Benchmark for AuS3O9F3 (P21/c)

Volume
- calculated, r2SCAN+rVV10: 14.2 Å³/atom
- calculated, HSE06+D3: 14.76 Å³/atom
- expt.: 15.06 Å³/atom (diffraction)